First-principles data

## tetragonal GaInAg2S4 (No. 82), -2.4% uniaxial strain along [001], other dimensions held
DFT-PBE results
⟨dNN⟩: 2.388 Å
shortest Ga–neighbor distance in the first coordination shell: 2.303 Å
d_max from Ga to its first coordination shell: 2.303 Å

## orthorhombic Nb2O5 (No. 25), +1.6% biaxial strain in the (010) plane
PET-OMat-S (machine-learned potential) results
V/N: 13.3 A^3/atom
expt.: unstrained Nb2O5 (C2/c): volume = 11.91 Å³/atom (diffraction)

## ZrSnS4, sheet
hybrid DFT (HSE06) results
E_vac − E_VBM: 7.17 eV

## tetragonal InLiO2, +2.4% biaxial strain in the (001) plane
DFT-PBEsol results
V/N: 11.1 A^3/atom

## tetragonal MoW3O12 (No. 123), -2% uniaxial strain along [001]
DFT-PBE results
remark: doubtful: the gap is so narrow that the bands may be crossed or inverted
calculated lowest direct band-gap energy E_dir: 0.150 eV

## GaCsS2-mC16 (No. 15), +1% uniaxial strain along [010], other dimensions held
DFT-PBE results
⟨dNN⟩: 2.683 Å
shortest S–neighbor distance in the first coordination shell: 2.325 Å
d_max from S to its first coordination shell: 2.326 Å

## rhombohedral NbKO3, at 4 GPa
DFT-PBEsol results
V/N: 12.5 A^3/atom
expt.: NbKO3 (P4mm) at ambient pressure: volume = 12.98 Å³/atom (diffraction)

## Sc2InGaO6 (R3)
DFT-PBEsol results
lowest ω_opt(Γ) (< 0 if imaginary): 150.5 cm-1